Calculated properties

Crystal; Space group; Case; Method; Result; lab value
wurtsalt ZnZrN2; P3m1; -; harmonic phonons in HSE06 (as a correction to r2SCAN's); "lowest HSE06 optical phonon frequency at Γ (negative if imaginary) 103 cm^-1; highest zone-centre mode wavenumber from HSE06 neglecting LO/TO splitting 696 cm^-1; phonon ω_min over cell-doubling q (HSE06, < 0 if imaginary) 60 cm^-1; largest imaginary phonon frequency (HSE06, given as negative, 0 if none) 0 cm^-1; maximum phonon frequency (HSE06) 748 cm^-1; average phonon frequency (HSE06) 345 cm^-1"; -
vanadium dioxide; C2; element: V; harmonic phonons in HSE06 (with PBEsol+U's Born charges); "lowest HSE06 optical phonon frequency at Γ (negative if imaginary) 155 cm^-1; highest zone-centre mode wavenumber from HSE06 neglecting LO/TO splitting 967 cm^-1; phonon ω_min over cell-doubling q (HSE06, < 0 if imaginary) 70 cm^-1; largest imaginary phonon frequency (HSE06, given as negative, 0 if none) 0 cm^-1; maximum phonon frequency (HSE06) 1059 cm^-1; average phonon frequency (HSE06) 420 cm^-1"; VO2 (low-temperature phase, P21/c): highest zone-centre phonon = 710 cm⁻¹ (infrared-active, E perpendicular to a_m, infrared spectroscopy)
MgNb2O6; P42/mnm; element: O; harmonic phonons in HSE06 (as a correction to r2SCAN's); "lowest HSE06 optical phonon frequency at Γ (negative if imaginary) -120 cm^-1; highest zone-centre mode wavenumber from HSE06 neglecting LO/TO splitting 885 cm^-1; phonon ω_min over cell-doubling q (HSE06, < 0 if imaginary) -125 cm^-1; largest imaginary phonon frequency (HSE06, given as negative, 0 if none) -125 cm^-1; maximum phonon frequency (HSE06) 885 cm^-1"; MgNb2O6 (Pbcn): highest zone-centre phonon = 906.8 cm⁻¹ (powder, doped, Raman)
Sr9Sn3O2; P-3m1; -; HSE06, harmonic; "lowest HSE06 optical phonon frequency at Γ (negative if imaginary) 36 cm^-1; highest zone-centre mode wavenumber from HSE06 neglecting LO/TO splitting 297 cm^-1; phonon ω_min over cell-doubling q (HSE06, < 0 if imaginary) -19 cm^-1; largest imaginary phonon frequency (HSE06, given as negative, 0 if none) -19 cm^-1; maximum phonon frequency (HSE06) 311 cm^-1"; -
Y2ZrO5; Pnma; -; harmonic phonons in HSE06 (as a correction to r2SCAN's); "lowest HSE06 optical phonon frequency at Γ (negative if imaginary) 71 cm^-1; highest zone-centre mode wavenumber from HSE06 neglecting LO/TO splitting 670 cm^-1; phonon ω_min over cell-doubling q (HSE06, < 0 if imaginary) 66 cm^-1; largest imaginary phonon frequency (HSE06, given as negative, 0 if none) 0 cm^-1; maximum phonon frequency (HSE06) 682 cm^-1; average phonon frequency (HSE06) 344 cm^-1"; -
KLi2BO3; Pnma; -; harmonic phonons in HSE06 (as a correction to r2SCAN's); "lowest HSE06 optical phonon frequency at Γ (negative if imaginary) 42 cm^-1; highest zone-centre mode wavenumber from HSE06 neglecting LO/TO splitting 1354 cm^-1; phonon ω_min over cell-doubling q (HSE06, < 0 if imaginary) 30.2 cm^-1; largest imaginary phonon frequency (HSE06, given as negative, 0 if none) 0 cm^-1; maximum phonon frequency (HSE06) 1414 cm^-1; average phonon frequency (HSE06) 466 cm^-1"; -